DFT results

HSE06 gives MgZn2Se3 (P31m) a calculated energy gap of 2.7 eV. r2SCAN predicts that ordered Sr₀.₅Ca₀.₅N₂ (C2, no. 5) has a lattice parameter along the a axis of 6.444 angstrom, a unit cell dimension b of 4.037 angstrom, a c of 6.667 angstrom, a density of 3.623 g/cc, a mean nearest-neighbor separation of 1.616 angstrom and a mean Sr–neighbor distance (10 nearest neighbors) of 2.708 angstrom. PET-MAD-S 1.6 (machine-learned potential) predicts that W₂Mo₂Si₇Ge (I4mm, no. 107) has a minimum optical phonon frequency ω_min at the Γ point (imaginary modes negative) of 149.0 cm⁻¹. LDA gives yttrium orthoaluminate (P2₁/m, no. 11) a CBM effective mass of 0.47 m₀. HSE06 predicts that MgLaAg2Hg2 (P-3m1) has a calculated energy gap of 0.0 eV. PET-MAD-S 1.6 (machine-learned potential) gives TeO3 (R-3c) (-1.6% biaxial strain in the (10-10) plane) a volume per atom of 11 Å3/atom. Experiment gives unstrained TeO3 (R-3c) a volume of 11.35 Å³/atom (diffraction). r2SCAN predicts that α-beryllia (-1% strain applied along the [11-20] axis) has a mean ε_trans of 0.185 %. evGW0@r²SCAN predicts that Ca₆S₅Se (C2/m, no. 12) (-3% strain along the [100] axis, no transverse cell relaxation) has a calculated direct band gap of 4.935 eV. r²SCAN+rVV10 gives Co₄Al₃Si (Im-3m, no. 229) a formation energy from the elements of -0.5 eV per atom. HSE06 gives Ga2Al3As5 (Cm) (-0.8% uniaxial strain along [100]) a volume per atom of 23 Å3/atom. PET-OMAD-S (machine-learned potential) predicts that Sr₃PCl₃ (Pm-3m, no. 221) has an incompressibility of 35 GPa. HSE06 gives Sc₂AgAl (P4/mmm, no. 123) (remark: without LO-TO splitting) a highest-frequency Γ mode without LO–TO splitting of 274 cm⁻¹. PET-OMat-S (machine-learned potential) gives AlBP₂ (R3m, no. 160) (-1% strain applied along the [0001] axis) a minimum optical phonon frequency ω_min at the Γ point (imaginary modes negative) of 138.5 cm⁻¹, an average κL at room temperature of 61.49 W/mK, a basal-plane (⊥ c) lattice thermal conductivity at room temperature of 59.53 W/mK, a phonon thermal conductivity along the c-axis at room temperature of 65.42 W/mK and a mean phonon thermal conductivity κph at room temperature, excluding phonon-isotope scattering of 62.18 W/mK. MS-B86bl gives SrPd₂Pt₂Ag (Imm2, no. 44) (remark: doubtful: it includes the strain energy of another functional's geometry) a formation energy from the elements of -0.4 eV per atom. r²SCAN+rVV10 gives Ru₂Co (P-62m, no. 189) a formation energy from the elements of 0.2 eV per atom. PBEsol gives TiPt₃In₂ (P4/mmm, no. 123) (same cell size and shape as TiRh₃In₂) a product of resistivity and electron mean free path along the c direction of 18.16 10⁻¹⁶ Ω m². PBEsol gives rutile-type calcium bromide (remark: without LO-TO splitting) a highest-frequency Γ mode without LO–TO splitting of 207 cm⁻¹. PET-OMAD-S (machine-learned potential) gives NbRhSi (F-43m) a volume per atom of 17 Å3/atom. As measured, NbRhSi (Pnma) has a volume of 14.48 Å³/atom (diffraction). r2SCAN predicts that BaB₂PbO₆ (R-3, no. 148) has a minimum optical phonon frequency ω_min at the Γ point (imaginary modes negative) of 79.12 cm⁻¹, a mean high-frequency relative permittivity of 3.550, a n∞ (orientational average) of 1.884 and a birefringence (ne − no) of -0.203. PBEsol predicts that Ti₂PdZn (I4/mmm, no. 139) has an incompressibility of 142 GPa. MS0 gives Mn₄HgSeTe₄ (I-4, no. 82) (remark: not the ground state) a net magnetic moment μ of 2.0 μB per atom. MACE-MPA-0 (machine-learned potential) predicts that Mo₃V (Cmcm, no. 63) has an incompressibility of 294 GPa. r²SCAN+rVV10 predicts that LuTi₂Co₃ (P4/mmm, no. 123) has a volume per atom of 14 Å3/atom. PBEsol gives K3RbI4 (Cmmm) a formation energy from the elements of -1.6 eV per atom.